1. 3C-SiC, substitutional Mo impurity at the C site (MoC), charge state +2, off-center Mo, free-carrier scattering neglected, defect concentration 1×10²⁰ cm⁻³: r2SCAN + T-matrix and Boltzmann transport (remark: this method missed its lab check on dopants that give free carriers; the defect's scattering is probably a little low; may not be converged in the phonon mesh) lattice thermal conductivity at 300 K (with only the defect's force-constant change) 216 W/(m K)
2. bare Cu(111), inhibitor layer of benzotriazole (bound by benzotriazole → C6H4N3* + ½ H2), 1.48 nm² cell, 0.7 molecules per nm²: r2SCAN+rVV10 fraction of the surface covered by the molecules' van der Waals spheres 0.16, diameter of the widest opening 9.7 Å, mean height of the molecules' top atoms above the surface 6.7 Å
3. *COOH → *CO + *OH on the Si-terminated (110) facet of Mo5Si3: harmonic transition-state theory on optB88-vdW//rev-vdW-DF2 (remark: the same calculation in rev-vdW-DF2 missed its lab check on barriers) log10 of the forward rate constant in s⁻¹ (200 °C) 9.7, log10 of the forward rate constant in s⁻¹ (300 °C) 10.4, log10 of the forward rate constant in s⁻¹ (400 °C) 10.8, log10 of the backward rate constant in s⁻¹ (300 °C, per site at unit coverages) 0.0
4. a 3-atom Ru cluster on Ru(0001), lowest form found, unreacted with the surface: r2SCAN+rVV10 (remark: this method missed its lab check) binding energy per atom against isolated adatoms (positive if bound) 0.33 eV, energy to detach one atom as an isolated adatom 0.76 eV, energy per atom relative to the bulk metal 1.08 eV, binding energy per atom against free atoms (positive if bound) 5.59 eV
5. Zr-doped polar orthorhombic (Pca2_1) HfO2 with Zr on 50% of cation sites, the dopants filling adjacent cation planes normal to the polar phase's c axis in turn, unstrained Hf16Zr16O64 supercell: r2SCAN+rVV10 effective coordination number of Zr 6.8, mean bond length of Zr 2.145 Å, effective coordination number of Hf 6.8, mean bond length of Hf 2.134 Å, effective coordination number of O 3.4, mean bond length of O 2.138 Å
6. Si(001) 2×1 surface without co-adsorbates, reaction SiH3* → SiH2* + H* (decomposition of an adsorbed fragment; the group's H moves to a surface Si atom that is bonded to its site, and its Si atom bonds to a surface Si atom that is bonded to its site) at neighbouring atoms of two dimers in one row (Si-SiH3 and Si-H), A = 2.36 nm² per surface cell: RPBE//r2SCAN+rVV10 (remark: r2SCAN+rVV10 missed its lab check on barriers; a state with two lone dangling bonds may have a lower, spin-polarized form) activation barrier 0.58 eV, reverse barrier 0.55 eV
7. amorphous SiO2 with 4.1 OH per nm², reaction O-H* + (O)2GaMe* → (O)3Ga* + CH4 (later ligand exchange; following O-H* + GaMe3 → O-GaMe2* + CH4 and then O-H* + O-GaMe2* → (O)2GaMe* + CH4; the grafted Ga is bonded to two O of the surface), 1.45 nm² cell: rev-vdW-DF2//r2SCAN+rVV10 (remark: r2SCAN+rVV10 missed its lab check on barriers; may be largely strain; one patch of a glass that a learned potential made) activation barrier 2.26 eV, reverse barrier (from the adsorbed products) 1.08 eV
8. cubic SrTiO3, Ru in an interstitial position (Ru_i): r2SCAN meta-GGA (remark: the spin is unsure; a lower state may be missing) unpaired electrons (charge +4) 2, unpaired electrons (charge +3) 3, unpaired electrons (charge +1) 1, unpaired electrons (charge 0) 0.0, local moment on the Ru atom (charge +4, in its PAW sphere) 1.39 μB, local moment on the Ru atom (charge +3, in its PAW sphere) 2.10 μB
9. antifluorite Rh2P: rev-vdW-DF2 volume 14.1 Å³/atom; vs lab value: volume = 13.90 Å³/atom (diffraction)
10. ZrO2, o-phase, Pbca, antipolar, in-plane cell vectors of the polar phase's (001) plane scaled by -3% biaxial strain, own orientation of lowest energy: HSE06 on r2SCAN+rVV10 geometries (remark: not checked against measurements) energy relative to the polar Pca21 film -77.5 meV per formula unit
11. indium gallium oxide (amorphous, 1 In per 1 Ga), In atom (bonded to 6 O; to 5 O without the defect; 2.97 Å from the defect) at an O vacancy holding two H (charge +2; as one H on metal and a hydroxyl; the missing O was bonded to 1 In and 2 Ga; nearest metals In at 2.0 Å, Ga at 2.2 Å, Ga at 2.2 Å, Ga at 3.2 Å and In at 3.3 Å): HSE06 on r2SCAN geometries (remark: such values missed their lab check, which had only other elements; a learned potential made the glass; the structure isn't a minimum in HSE06) quadrupole coupling C_Q of ¹¹⁵In -331 MHz
12. α-Ge, B in an interstitial position (B_i), +1 charge state, 1 × 10²⁰ defects per cm³, excluding phonon scattering by free carriers: r2SCAN + T-matrix and Boltzmann transport (remark: this method missed its lab check on dopants that give free carriers) mean phonon-defect scattering rate (0.5 THz) 0.0050 ns⁻¹, mean phonon-defect scattering rate (1 THz) 0.13 ns⁻¹, mean phonon-defect scattering rate (1.5 THz) 1.8 ns⁻¹, mean phonon-defect scattering rate (2 THz) 44 ns⁻¹, mean phonon-defect scattering rate (3 THz) 100 ns⁻¹, mean phonon-defect scattering rate (4 THz) 84 ns⁻¹
13. H migration along the Σ5 (310)[001] symmetric tilt grain boundary in fcc Ag: DFT (PBEsol) (remark: the same calculation in r2SCAN missed its lab check) segregation energy from its most stable site in bulk Ag (negative if bound) -0.20 eV
14. Al3Sc (Pm-3m), O migration by the interstitial mechanism: r2SCAN meta-GGA (remark: not checked against measurements) migration barrier for diffusion in three dimensions (without zero-point energy) 0.60 eV, migration barrier for diffusion in three dimensions (with zero-point energy) 0.56 eV
15. La2O3 (0001) (hexagonal, hydroxylated, 10.0 OH/nm²), reaction O-H* + O-Hf(C5H5)(NMe2)2* → (O)2Hf(C5H5)(NMe2)* + HNMe2 (later ligand exchange; following O-H* + HfCp(NMe2)3 → O-Hf(C5H5)(NMe2)2* + HNMe2; the grafted Hf is bonded to one O and one OH of the surface), A = 1.20 nm² per surface cell: RPBE//r2SCAN+rVV10 (remark: not checked against measurements) reaction energy (to the separated products) -0.75 eV, reaction energy (to the separated products, at the best site found) -1.12 eV, reaction energy (to the adsorbed products, before desorption) -0.20 eV, desorption energy of the gaseous product -0.54 eV
16. PF2O(ads) on Co(0001): rev-vdW-DF2 net Bader charge on the adsorbate -0.57 e, work function change on adsorption (one adsorbate per 0.85 nm²) 0.35 eV, highest harmonic wavenumber of the adsorbate 902 cm-1
17. the gas-phase reaction Zn(NHtBu)2 → Zn(NH2)(NHtBu) + Me2C=CH2: ωB97M(2)//PBE0-D3(BJ) (remark: not checked against measurements) activation enthalpy at 298 K (one step) 274.8 kJ/mol
18. [In(C7H5O3)(OH)(H2O)4]⁺ in aqueous solution, octahedral, singlet, ligand bound by 1 carboxyl O, protonated at phenolic O; ligand, in any protonation state: salicylate: B3LYP-D4/C-PCM with no outer waters bond length from In to the ligand's carboxyl O 2.145 Å, bond length from In to hydroxide 2.049 Å, shortest bond length from In to water 2.231 Å, longest bond length from In to water 2.274 Å
19. gas-phase MoOCl4 + AlH(CH3)2 ligand-exchange product complex before dissociation into MoH(O)Cl3 and Al(CH3)2Cl, in the singlet electronic state: PBE0-D3(BJ)//ωB97X-D3(BJ) (remark: not checked against measurements) enthalpy at 298 K relative to the separated reactants -184.1 kJ/mol
20. surface-hydroxylated (0001) α-Al2O3 (areal density of bridging OH = 15.3 nm⁻²), surface O atom (bonded to H and 2 Al, and to Mg of the adsorbate; donating 2 H bonds to O; 0.1 Å above the adsorbate-free surface's top heavy atom; one of 2 alike) beside intact adsorbed MgCp2, adsorbed at an areal density of 0.73/nm²: r2SCAN ΔSCF on r2SCAN+rVV10 geometries (remark: its lab check passed, but had no case like this; partly dissociated, with a bond stretched by over 18%) core-level O 1s binding energy (from the vacuum level of the adsorbate-free surface, calibrated to one measured line) 535.98 eV, core-level O 1s binding-energy shift (relative to the substrate's own line) 1.74 eV, initial-state part of the O 1s shift (relative to the substrate's own line) 1.23 eV, final-state (screening) part of the O 1s shift (relative to the substrate's own line) 0.51 eV
21. zinc-blende GaP, Mo in an interstitial position (Mo_i): DD-RSH-CAM (remark: a lower state may be missing; this method missed its lab check on levels) zero phonon line (electron capture at charge +1) 1.22 eV, relaxation energy (electron capture at charge +1) 0.17 eV, mean phonon energy (electron capture at charge +1) 29 meV, lower bound on the Huang Rhys factor (electron capture at charge +1) 5.7, classical barrier to nonradiative capture (electron capture at charge +1) 1.68 eV, emission peak if radiative (electron capture at charge +1) 1.06 eV
22. low-density amorphous InGaZnO4 (5.53 g/cm³), O atom (bonded to 1 Ga and 2 Zn at 1.82 to 1.94 Å), quenched, defect-free, sample ID 6: r2SCAN with semicore states (remark: such values missed their lab check; a learned potential made the glass) quadrupole coupling C_Q of ¹⁷O 4.64 MHz
23. aqueous conversion of [Ce(HO2)2(H2O)5]⁺ (square antiprismatic, doublet, ligand bound by 2 O and 1 OH, protonated at O and coordinated O) to [Ce(HO2)2(H2O)4]⁺ (square antiprismatic, doublet, ligand bound by 2 O and 2 OH, protonated at coordinated O ×2), balanced by liquid water; ligand, in any protonation state: peroxide: ωB97M-V/SMD//B3LYP-D4 with 12 explicit outer waters and a learned potential's vibrations (remark: not checked against measurements; unsure by about 10 kJ/mol) standard Gibbs energy change at 25 °C 2.0 kJ/mol
24. cyclo[CH(SiCl3)CHCHCHCH] adsorbed on Co/Si-terminated CoSi2(110): rev-vdW-DF2 (remark: this method missed its lab check on binding energies) harmonic free energy of adsorption at 10 Pa (200 °C) -0.02 eV, harmonic free energy of adsorption at 10 Pa (300 °C) 0.30 eV, harmonic free energy of adsorption at 10 Pa (400 °C) 0.61 eV
25. N vacancy near the interface of Si3N4 deposited on the polar faces of GaN, 1.2 Å into the amorphous Si3N4 from interface 1, the Ga face, (0001), of GaN against Si3N4, total charge +2, reaction: H in the N vacancy → the vacancy + H on a nearby anion: HISS (remark: one path at one site in one model; a higher saddle may be missing; more than one step, with one saddle converged; not checked against measurements) forward barrier 2.61 eV
26. the reaction NO* → N* + O* on Ni/Si-terminated NiSi(010) (axes b < a < c): optB88-vdW//rev-vdW-DF2 (remark: the same calculation in rev-vdW-DF2 missed its lab check) activation barrier from the adsorbed reactant 0.21 eV
27. gaseous Al(NMe2): PBE0-D3(BJ) dipole moment 1.20 D, HOMO energy -6.14 eV, calculated HOMO-LUMO gap 4.86 eV, zero-point energy 213.4 kJ/mol, standard entropy at 298 K 304 J/(mol K), harmonic wavenumber of the strongest infrared band 2976 cm-1
28. wurtzite AlN, O in an interstitial position (O_i), defect charge of -2: DFT (PBEsol) distance from O to Al (the 3 nearest Al) 1.81 Å, stretching force constant between O and Al (the 3 nearest Al) 9.6 eV/Å², distance from O to N (the 3 nearest N) 2.33 Å, stretching force constant between O and N (the 3 nearest N) 8.6 eV/Å², distance from O to N (the 4th to 6th nearest N) 2.41 Å, stretching force constant between O and N (the 4th to 6th nearest N) 6.6 eV/Å²
29. interstitial C at the Σ7 (321)[-111] symmetric tilt grain boundary in CsCl-type RuAl, 3.0 solute atoms per nm²: r2SCAN meta-GGA shortest C-Ru distance 1.97 Å, shortest C-Al distance 2.06 Å, Bader charge of the C solute -1.44 e, expansion normal to the boundary, relative to the clean one 0.22 Å
30. polar orthorhombic ZrO2 (space group Pca2_1) with 6.25% of the cations replaced by Sr and 6.25% by Mo, stress-free, one Zr28Sr2Mo2O64 SQS, monodomain, 1 = long axis, 3 = polarization direction with fluorite as the nonpolar reference: DFT (PBEsol) (remark: not checked against measurements) elastic constant C11 282 GPa, elastic constant C22 332 GPa, elastic constant C33 327 GPa, elastic constant C23 112 GPa, elastic constant C13 88 GPa, elastic constant C12 109 GPa
31. gas-phase reaction TeH(tBu) → TeH2 + Me2C=CH2: transition-state theory on ωB97M(2)//PBE0-D3(BJ) (remark: not checked against measurements) log10 of the high-pressure rate constant in s⁻¹ (200 °C) -9.7, log10 of the high-pressure rate constant in s⁻¹ (300 °C) -5.5, log10 of the high-pressure rate constant in s⁻¹ (400 °C) -2.6
32. MoO2Cl2 adsorbed on bare monoclinic WO3(001), coverage 0.92 per nm², intact: r2SCAN+rVV10 net Bader charge on the adsorbate 0.01 e, vacuum level shift on adsorption -0.01 eV